Computed values

Formula & Space group & Case & Functional & Remark & top zone-centre optical mode [cm-1] & measured \\
\hline
TiV$_{2}$Mo & Fm-3m, cubic & - & PET-OMat-S (machine-learned potential) & without LO-TO splitting & 259 & - \\
GeMoTe3 & R-3 & - & r2SCAN+rVV10 & without LO-TO splitting & 293 & - \\
ordered Ga$_{0.5}$Al$_{0.5}$P$_{0.75}$Sb$_{0.25}$ & R3m, rhombohedral & under +6.75% shear between [0001] and [1-100] & GFN1-xTB (tight binding) & without LO-TO splitting & 450 & - \\
VFe & P2$_{1}$/m, monoclinic & - & DFT (r2SCAN) & not the ground state; doubtful: the cells may differ in a second way, such as a distortion that only some of them made, so their differences needn't come from the stated change; without LO-TO splitting & 298 & - \\
defect chalcopyrite CdGa2S4 & I-4 & - & DFT (PBEsol) & without LO-TO splitting & 359 & highest zone-centre phonon 363 cm⁻¹ (single crystal, room-temperature Raman) \\
HfRhBi & F-43m & on the lattice of HfRhSb & DFT (r2SCAN) & without LO-TO splitting & 207 & - \\
GeS$_{2}$ (germanium disulfide) & I-42d, tetragonal & (001) biaxial strain, ε$_{∥}$ = +3%, ε$_{⊥}$ = 0 & DFT (r2SCAN) & without LO-TO splitting & 394 & - \\
LiICl2 & P63/mmc & - & PBEsol+D3(BJ) & without LO-TO splitting & 319 & - \\
LiCuGa$_{2}$Se$_{2}$S$_{2}$ & C2, monoclinic & - & PET-OMat-S+D3(BJ) (machine-learned potential) & without LO-TO splitting & 434 & - \\
ordered ZnSn$_{0.5}$Ge$_{0.5}$N$_{2}$ & I-4, tetragonal & -1% strain applied along the [001] axis & DFT (r2SCAN) & without LO-TO splitting & 721 & - \\
Sr$_{2}$Al$_{3}$Ge & R-3m, rhombohedral & - & MACE-MPA-0 (machine-learned potential) & without LO-TO splitting & 230 & - \\
cubic calcium metagermanate perovskite & - & - & DFT-LDA & without LO-TO splitting & 727 & - \\